Computed values

According to WC+SOC, rock-salt AgCl (space group Fm-3m) (+2.4% biaxial strain in the (111) plane) (remark: doubtful) has a m$_h$* (harmonic average over directions) of 0.667 m_0.

According to SevenNet-l3i5 (machine-learned potential), tetragonal ordered SnS$_{0.5}$Te$_{0.5}$ (space group P4/mmm) has an average volume per atom of 29 Å^3/atom.

According to DFT (PBEsol), a 2D sheet of Hf$_2$TiSnS$_8$ (+1.5% uniaxial strain in its plane, at right angles to a shortest lattice vector) (remark: doubtful: the differences between the cells may be largely numerical noise or rounding) has a m$_h$* (harmonic average over directions) of 0.317 m_0.

At the PBE0 level, CaSrTi2O6 (space group P4/mmm) shows a calculated lowest direct bandgap of 4.244 eV.

At the PBEsol+D3 level, CuGaS2 (space group P4/mmm) (-0.8% uniaxial strain along [001]) shows an electronic density of states near the Fermi level (within about 0.2 eV) of 0.373 states/eV per atom and an average v$_F$ of 7.050 10⁵ m/s.

At the DFT (PBE) level, Pb2NbZrO6 (space group P4/mmm) (+2% biaxial strain in the (001) plane) shows an average volume per atom of 15 Å^3/atom.

At the r2SCAN meta-GGA level, Si7C (space group P-43m) (+1.6% biaxial strain in the (111) plane) shows an electronic density of states near the Fermi level (within about 0.2 eV) of 0.033 states/eV per atom.

According to r2SCAN meta-GGA, trigonal MnCo$_2$ (space group P-3m1) (remark: doubtful: it includes the strain energy of another functional's geometry) has a ΔH$_f$ of 0.4 eV per atom.

At the DFT (PBEsol) level, trigonal GeSi$_7$C$_7$Sn (space group P3m1) shows a unit cell dimension a of 3.185 Å, a length of lattice vector c of 21.77 Å, a calculated density of 4.098 g/cm3, a mean NN distance of 1.929 Å, a smallest first-neighbour distance of carbon of 1.836 Å and a maximum distance from C to its first-shell neighbors of 2.060 Å.

At the PW91 level, Li2HfWO6 (space group R3) (-3% uniaxial strain along [0001]) (remark: doubtful) shows a m$_h$* (harmonic average over directions) of 2.829 m_0.

At the DFT-LDA level, tetragonal PbTi$_2$SnO$_6$ (space group P4/mmm) shows a ΔH$_f$ of -2.6 eV per atom.

At the DFT (PBEsol) level, Si2CGe (space group Cm) (-1% biaxial strain in the (001) plane) shows an electronic density of states near the Fermi level (within about 0.4 eV) of 0.145 states/eV per atom, a strain energy of 2.382 meV per atom and a mean in-plane stress σ$_∥$ (positive = tensile) of -2.295 GPa.

At the r2SCAN meta-GGA level, B1 lanthanum arsenide (+1.5% uniaxial strain along [110]) shows a lowest optical phonon frequency at Γ (imaginary shown as negative) of 113.3 cm⁻¹.

At the DFT (PBEsol) level, HfNiGe (space group F-43m) (on the lattice of HfNiSn) shows a bulk modulus B$_0$ of 88 GPa.

At the DFT (PBE) level, cubic Li$_6$CoCl$_8$ (space group Fm-3m) shows a ΔH$_f$ of -1.6 eV per atom.

According to DFT (PBEsol), tetragonal Ag$_2$LaNdO$_4$ (space group I-4m2) (remark: doubtful) has an electronic density of states near the Fermi level (within about 0.2 eV) of 0.287 states/eV per atom and a spin polarization near E$_F$ of 86.54 %.

At the DFT (PBEsol) level, tetragonal dimolybdenum nitride (space group I4$_1$/amd) shows a unit cell dimension a of 4.216 Å, a length of lattice vector c of 7.958 Å, a calculated density of 9.671 g/cm3 and a mean NN distance of 2.075 Å. As measured, Mo2N (I41/amd) has a = 4.2, c = 8 Å (diffraction) and a density of 9.3 g/cm³ (β, tetragonal).

At the DFT (PBE) level, CePbGa2O6 (space group R32) (-0.75% uniaxial strain along [0001]) (remark: doubtful: the differences between the cells may be largely numerical noise or rounding) shows a m$_h$* (harmonic average over directions) of 1.872 m_0.

At the PBE+D3(BJ) level, hexagonal aluminum monosulfide (space group P6$_3$mc) (on the lattice of GaS) shows a static k value of 8.

According to GFN1-xTB (tight binding), orthorhombic ordered Ga$_{0.75}$Al$_{0.25}$As (space group Pmm2) (+3% uniaxial strain along [100]) has an average volume per atom of 24 Å^3/atom.

At the GW (G0W0@PBE) level, monoclinic ordered GeS$_{0.25}$Se$_{0.25}$Te$_{0.5}$ (space group Pm) shows a calculated bandgap of 0.7 eV.

At the WC level, tetragonal La$_2$AuO$_4$ (space group I4/mmm) shows an average volume per atom of 15 Å^3/atom.

According to Tersoff (force field), β-quartz silica (+1.6% biaxial strain in the (11-20) plane) has a strain energy of 3.420 meV per atom and a mean in-plane stress σ$_∥$ (positive = tensile) of 2.402 GPa.

At the r2SCAN meta-GGA level, triclinic Sr$_2$Mn$_2$Zn$_5$F$_{18}$ (space group P-1) shows a largest on-site spin moment of 4.620 μB.